r2SCAN+SOC predicts that the (001) surface of IrPtSi2 (P21/m) (18.1 Å film) has a work function φ of 4.8 eV.

LDA gives the CaMoS2Cl (100) surface (I-4m2) (film thickness 5.7 Å) a work function φ of 4.6 eV.

WC predicts that the Nb2AsP (010) surface (Imm2) (film thickness 8.5 Å) has a work function φ of 4.7 eV.

GGA-PBE predicts that the (010) surface of WMoC (P21212) (7.8 Å film) has a work function φ of 3.8 eV.

GGA-PBE gives the FeB-type TiSi (100) surface (Pnma) (film thickness 13.1 Å) a work function φ of 2.9 eV.

rVV10 gives the (010) surface of BiSb (P21/m) (4.5 Å film) a work function φ of 4.3 eV.

r²SCAN predicts that the TaTiRu2 (110) surface (P4/mmm) (film thickness 4.4 Å) has a work function φ of 4.3 eV.

PBE+D4 gives the SrAl2Si2 (11-20) surface (P-3m1) (film thickness 6.3 Å) a work function φ of 3.8 eV.

GGA-PBEsol predicts that a slab cut parallel to the (0001) plane of Sb (around 7 Å in thickness) has a work function φ of 4.5 eV.

rVV10 gives the RuIr (11-20) surface (P-6m2) (film thickness 9.6 Å) a work function φ of 5.0 eV.

GGA-PBEsol predicts that the WN (10-10) surface (P63mc) (film thickness 7.5 Å) (remark: doubtful: the cells may differ in a second way, such as a distortion that only some of them made, so their differences needn't come from the stated change) has a work function φ of 4.4 eV. In experiments on WN (phase not stated), the work function is 5 eV.

RPBE predicts that the (0001) surface of Ag3As (P63/mmc) (9.6 Å film) has a work function φ of 4.3 eV.

GGA-PBE predicts that the ReSTe (001) surface (F-43m) (film thickness 5.0 Å) has a work function φ of 4.7 eV.

GGA-PBE gives the MnP-type CrP (100) surface (film thickness 7.9 Å) (remark: doubtful) a work function φ of 4.9 eV.

GGA-PBEsol gives the Ti4CS (100) surface (I-4m2) (film thickness 4.5 Å) a work function φ of 3.7 eV.

PBE+D3(BJ) gives an atomically thin sheet of WCTe (Cmc21) (thickness of 3 layers) a work function φ of 4.3 eV.

LDA predicts that the C54-TiSi2 (001) surface (film thickness 6.3 Å) has a work function φ of 4.0 eV. In the lab, TiSi2 (Fddd) shows a work function of 4.53 eV (photoemission in ultrahigh vacuum).

GGA-PBE predicts that a sheet of BiNbC2 (R3m) (4 layers) (remark: doubtful) has a work function φ of 5.8 eV.

GGA-PBE predicts that the L12 MnPt3 (111) surface (Pm-3m) (film thickness 9.1 Å) has a work function φ of 5.2 eV.

GGA-PBEsol predicts that the HfTiN2 (100) surface (P4/nmm) (film thickness 9.4 Å) has a work function φ of 3.0 eV.

GGA-PBE predicts that the hcp Zn (0001) surface (film thickness 12.3 Å) has a work function φ of 4.0 eV. Experiment gives it a work function of 4.4 eV (single crystal, (0001) face, photoemission).

r²SCAN gives the (100) surface of PtPdSi (I-4m2) (10.1 Å film) a work function φ of 5.1 eV.

LDA predicts that the (110) surface of NiCu5 (C2/m) (9.8 Å film) has a work function φ of 4.9 eV.

rev-vdW-DF2 predicts that the (110) surface of Na3Bi (Fm-3m) (10.7 Å film) has a work function φ of 3.4 eV.